{"formula": "La15Cu16AlO48", "sg": "R3, rhombohedral", "xc": "r2SCAN+U", "bulk modulus K [GPa]": 172}
{"formula": "La3Sn4", "sg": "Cmcm, orthorhombic", "case": "(001) face", "xc": "r²SCAN", "workfunction [eV]": 3.65}
{"formula": "Mg3ZnV16O36", "sg": "P1, triclinic", "xc": "r2SCAN+U", "enthalpy of formation [eV atom⁻¹]": -2.46}
{"formula": "KInTe2", "sg": "I4/mcm", "case": "(100) surface", "xc": "HSE06, as a correction to r2SCAN+rVV10", "remark": "about 2.2 eV less on a face of like energy", "ionization energy (HSE06) [eV]": 5.74, "electron affinity χ of the lowest-energy surface calculated with HSE06 [eV]": 4.02}
{"formula": "SiTe", "sg": "R3m, rhombohedral", "xc": "vdW-DF3-opt2", "enthalpy of formation [eV atom⁻¹]": 0.17}
{"formula": "Th3AsSe2", "sg": "C2/c, monoclinic", "xc": "r2SCAN+rVV10", "V/N [Å³ per atom]": 26.3}
{"formula": "Sm2(CN2)3", "sg": "C2/m, monoclinic", "xc": "HSE06", "remark": "4f levels left out", "theoretical direct band gap [eV]": 3.73}
{"formula": "PrRhI", "sg": "P-3m1, trigonal", "xc": "r2SCAN+rVV10", "remark": "4f moments left out", "magnetic moment per atom [Bohr magnetons per atom]": 0.00}
{"formula": "SnW2O8", "sg": "P2/c, monoclinic", "case": "(111) face", "xc": "r²SCAN", "surface energy γ [J/m²]": 0.58}
{"formula": "LaYO2(O2)", "sg": "Cm, monoclinic", "xc": "HSE06", "enthalpy of formation [eV atom⁻¹]": -3.00}
{"formula": "WBSe", "sg": "R-3m", "xc": "r2SCAN+rVV10", "theoretical band gap [eV]": 0.00}
{"formula": "α-Si3N4", "xc": "r²SCAN", "bulk modulus K [GPa]": 240, "experiment": "bulk modulus 248 GPa (α, polycrystal)"}
{"formula": "Ca10AlTi8TaSi10O50", "sg": "P-1, triclinic", "case": "Zr_Al center", "xc": "the study of a defect in HSE06 (with r2SCAN's lattice and size correction)", "HSE06 depth of the defect's deepest level from the nearer band edge [eV]": 0.50, "Zr donor level below the conduction band minimum (HSE06) [eV]": 0.50}
{"formula": "MgHgTe2", "sg": "R3m, rhombohedral", "xc": "DD-RSH-CAM with spin-orbit coupling", "theoretical bandgap difference (lowest direct − fundamental, DD-RSH-CAM) [eV]": 0.00}
{"formula": "Heusler Ni2HfAl", "sg": "Fm-3m", "xc": "r²SCAN", "enthalpy of formation [eV atom⁻¹]": -0.64, "experiment": "formation enthalpy -232.8 kJ/mol, or -0.6032 eV/atom (high-temperature direct synthesis calorimetry)"}
{"formula": "Ru2SiB2", "sg": "I4/mmm", "xc": "r²SCAN", "enthalpy of formation [eV atom⁻¹]": -0.46}